## TiNbC<sub>2</sub> in P4/mmm, no. 123
PBEsol results
average volume per atom: 10.5 Å³/atom

## YIn<sub>2</sub>GaN<sub>4</sub> in Pmm2, no. 25
PBE results
average volume per atom: 12.8 Å³/atom

## HfSi<sub>2</sub>C<sub>3</sub> in P6<sub>3</sub>mc, no. 186
SevenNet-0 (machine-learned potential) results
average volume per atom: 12.1 Å³/atom

## cubic SrTiO<sub>3</sub> in Pm-3m, no. 221, +0.8% uniaxial strain along [110]
PET-MAD-S 1.6 (machine-learned potential) results
average volume per atom: 12.0 Å³/atom
measured: unstrained SrTiO3 (Pm-3m): volume = 11.91 Å³/atom (diffraction)

## TaNbMo in P3m1, no. 156
optB88-vdW results
average volume per atom: 17.3 Å³/atom

## L12 TaCo<sub>3</sub>
EAM (force field) results
average volume per atom: 12.3 Å³/atom
measured: volume = 12.36 Å³/atom (diffraction)

## NaInSe<sub>2</sub> in R-3m, no. 166, +1.2% uniaxial strain along [1-100]
PBEsol results
average volume per atom: 23.9 Å³/atom
measured: unstrained NaInSe2 (R-3m): volume = 23.79 Å³/atom (diffraction)

## CrNbCSi in R3m, no. 160
MACE-MPA-0 (machine-learned potential) results
average volume per atom: 12.5 Å³/atom

## ordered CdTe<sub>0.5</sub>Se<sub>0.5</sub> in P-4m2, no. 115, -4.5% biaxial strain in the (001) plane
CHGNet 0.3.0 (machine-learned potential) results
average volume per atom: 32.4 Å³/atom

## ordered BaTi<sub>0.5</sub>Zr<sub>0.5</sub>O<sub>3</sub> in Fm-3m, no. 225
PBEsol results
average volume per atom: 13.6 Å³/atom

## AgBeP in P4/nmm, no. 129
PBE results
average volume per atom: 14.6 Å³/atom

## ordered Mg<sub>0.5</sub>Zn<sub>0.5</sub>Al<sub>2</sub>O<sub>4</sub> in F-43m, no. 216, +1.2% biaxial strain in the (001) plane
rigid-ion Morse (force field) results
average volume per atom: 9.4 Å³/atom

## InGaMgO4 in R3m
PET-OMat-S+D3(BJ) (machine-learned potential) results
average volume per atom: 11.9 Å³/atom

## In<sub>7</sub>Sb in P-6m2, no. 187
PBEsol results
average volume per atom: 25.6 Å³/atom

## Hf<sub>2</sub>N in P4<sub>2</sub>/mnm, no. 136, at 4 GPa
MACE-MPA-0 (machine-learned potential) results
average volume per atom: 15.2 Å³/atom

## Sb<sub>5</sub>GaN<sub>4</sub>As<sub>2</sub> in P31m, no. 157
PBEsol results
average volume per atom: 19.9 Å³/atom

## Mg<sub>2</sub>Zn<sub>2</sub>Si<sub>4</sub>P<sub>3</sub>N<sub>5</sub> in P1, no. 1, +1% uniaxial strain along [100]
PET-OMat-S (machine-learned potential) results
average volume per atom: 13.9 Å³/atom

## Nb<sub>3</sub>CN<sub>2</sub> in C2/m, no. 12
PET-OMAD-S (machine-learned potential) results
average volume per atom: 10.7 Å³/atom

## PbZn2PSb in P4mm, at 4 GPa
PW91 results
average volume per atom: 23.8 Å³/atom

## Ge<sub>2</sub>SiN<sub>4</sub> in P2<sub>1</sub>/m, no. 11, -2% uniaxial strain along [100]
SevenNet-l3i5 (machine-learned potential) results
average volume per atom: 11.9 Å³/atom

## Nb<sub>2</sub>VCN<sub>2</sub> in P-3m1, no. 164
PBE results
average volume per atom: 10.3 Å³/atom

## CuSnF<sub>6</sub> in R-3, no. 148
PBEsol results
average volume per atom: 13.4 Å³/atom
measured: volume = 13.12 Å³/atom (diffraction)

## ordered W<sub>0.5</sub>Mo<sub>0.5</sub>O<sub>3</sub> in P4/nmm, no. 129
PET-MAD-S 1.6 (machine-learned potential) results
average volume per atom: 14.1 Å³/atom

## V<sub>5</sub>CN<sub>4</sub> in R-3m, no. 166, at 9 GPa
r2SCAN results
average volume per atom: 8.5 Å³/atom